DFT results

| Crystal | Symmetry | System | Theory | Remark | Result | measured |
|---|---|---|---|---|---|---|
| NaAg2VS3Se | Cm, monoclinic | - | DFT (PBEsol) | - | G_VRH 5.59 GPa; aggregate Young's modulus Y (VRH) 15.20 GPa; Hill-averaged Poisson ratio 0.360; aggregate compressional wave velocity VP 2.810 km/s; speed of sound (shear waves, polycrystal) 1.313 km/s | - |
| Hf6N6TeS2 | P-31m, trigonal | - | r2SCAN meta-GGA | - | bulk modulus K 167 GPa | - |
| Co2PtPd | P4/mmm, tetragonal | -1% uniaxial strain along [001] | r2SCAN meta-GGA | - | electronic density of states near the Fermi level (within about 0.2 eV) 0.803 states/eV per atom; near-EF spin polarization -65.18 %; largest local spin magnetic moment μ_spin 2.164 μ_B; orbital moment of the most magnetic element 0.104 μ_B; applied uniaxial stress (σ > 0 for tension) -2.084 GPa | - |
| Ti3Co3Al2 | R32, rhombohedral | - | DFT-LDA | doubtful: it includes the strain energy of another functional's geometry | heat of formation -0.4 eV per atom | - |
| C2H12Al2N2 | P21/c, monoclinic | - | r2SCAN+D3(BJ) | doubtful | c lattice constant 11.05 Å; angle between the a and c axes of the conventional cell 115.7 deg | - |
| La3Ni2N6 | I4/mmm, tetragonal | - | HSE06 hybrid DFT | not the ground state; doubtful | cell volume per atom 14 Å^3/atom | - |
| SrMn2F6 | P-31m | - | DFT (PBEsol) | - | elastic stiffness constant C44 33.84 GPa; largest local spin magnetic moment μ_spin 4.552 μ_B; magnetocrystalline anisotropy energy E_MCA (positive favors an easy axis) 0.001 meV/atom; magnetocrystalline anisotropy energy density (positive for an easy axis) 0.006 MJ/m³; orbital moment of the most magnetic element 0.001 μ_B; Hill-averaged Poisson ratio 0.352 | - |
| Sr3MoO6 | C2/m, monoclinic | at 20 GPa | HSE06 hybrid DFT | - | cell volume per atom 13 Å^3/atom | - |
| LiAgSnN2 | P-4m2, tetragonal | - | SevenNet-l3i5 (machine-learned potential) | - | cell volume per atom 14 Å^3/atom | - |
| TaNb3Fe8 | R3m, rhombohedral | spins ferromagnetic | rVV10 | doubtful | heat of formation -0.2 eV per atom | - |
| CaSnN2 | P4/nmm, tetragonal | on the lattice of CaZrN2 | r2SCAN meta-GGA | - | strong optical absorption onset E_onset at 10 μm⁻¹ 2.790 eV; reflectance at 589 nm 21.55 %; optical constant n at 589 nm 2.720; extinction coefficient k at 589 nm 0.172; optical constant n at 193 nm 2.128; extinction coefficient k at 193 nm 1.411 | - |
| Ta2WVTe8 | P3m1, trigonal | -0.8% biaxial strain in the (0001) plane | rev-vdW-DF2 | - | near-EF spin polarization -4.53 %; largest local spin magnetic moment μ_spin 0.877 μ_B; average in-plane stress (tensile positive) -1.039 GPa | - |
| V3NbHf2N6 | P3m1 | - | TM | doubtful: it includes the strain energy of another functional's geometry | heat of formation -1.3 eV per atom | - |
| InGa7Se5S3 | P3m1, trigonal | at 4.5 GPa | HSE06+D3 | - | calculated Eg 1.6 eV | - |
| Pd5AuSb | P4/mmm, tetragonal | - | DFT (PBEsol) | - | lowest zone-center optical phonon frequency (negative if imaginary) 93.04 1/cm | - |
| Hf4CO | Imma, orthorhombic | - | r2SCAN meta-GGA | - | electronic density of states near the Fermi level (within about 0.4 eV) 0.557 states/eV per atom; total-energy difference E − E_Cmmm 67.60 meV/atom | - |
| Cs3KAg2P2 | Pm, monoclinic | - | PET-MAD-S 1.6+D3(BJ) (machine-learned potential) | without LO-TO splitting | highest Γ-point phonon frequency 296 1/cm | - |
| C6H11F6N2P | P21/c, monoclinic | - | r2SCAN+rVV10 | doubtful | harmonic mean of the directional hole effective masses 6.744 m₀ | - |
| Sc2CoNiZn2 | C2/m | - | r2SCAN meta-GGA | - | cell volume per atom 15 Å^3/atom | - |
| La2Ni2O5 | C2/c, monoclinic | at 4 GPa | DFT (PBEsol) | - | magnetic moment 0.1 μB/atom | - |
| Sn4CGe3 | P3m1 | +3.6% shear strain between [0001] and [1-100] | DFT (PBEsol) | - | electronic density of states near the Fermi level (within about 0.2 eV) 0.267 states/eV per atom; E_strain 2.503 meV/atom; shear stress 0.892 GPa | - |
| Au3Ag4Ni2In3 | P3m1 | - | HSE06 hybrid DFT | - | calculated Eg 0.0 eV | - |
| Yb2PdPtSb2 | P-4m2, tetragonal | - | SevenNet-l3i5 (machine-learned potential) | - | bulk modulus K 75 GPa | - |
| C15 ZrCo2 | Fd-3m, cubic | +1.5% biaxial strain in the (001) plane | DFT-LDA | - | lowest zone-center optical phonon frequency (negative if imaginary) 97.89 1/cm | - |
| Sr4CrFeO6 | C2/m, monoclinic | +1.6% uniaxial strain along [001], other dimensions held | DFT (PBEsol) | - | magnetic moment 0.1 μB/atom | - |
| RuCu2Al3 | P-3m1, trigonal | - | PET-OMat-S (machine-learned potential) | - | heat of formation -0.4 eV per atom | - |
| C28H30O2S2 | P-1, triclinic | - | r2SCAN+D4 | doubtful: the cell isn't fully relaxed | cell volume per atom 9 Å^3/atom | volume 9.95 Å³/atom (293 K, diffraction) |
| Sr2Hg2InGa5 | C2, monoclinic | - | r2SCAN meta-GGA | - | density ρ 7.429 g/cc; mean nearest-neighbour distance 2.795 Å; a-axis lattice constant 6.327 Å; unit-cell parameter b 11.61 Å; c lattice constant 6.327 Å; angle between the a and c axes of the conventional cell 90.38 deg | - |
| Sc3Ti3Rh4In6 | Amm2, orthorhombic | - | DFT (PBEsol) | - | heat of formation -0.6 eV per atom | - |
| chalcopyrite AgGaS2 | I-42d | - | DFT-LDA | - | calculated minimum direct energy gap 0.812 eV | band gap 2.73 eV (chalcopyrite, 300 K) |
| Y3Sc3C2 | C2, monoclinic | - | SevenNet-l3i5 (machine-learned potential) | - | heat of formation -0.4 eV per atom | - |
| Fe5Pt6Ni | Cmmm, orthorhombic | - | DFT (PBEsol) | - | calculated Eg 0.0 eV | - |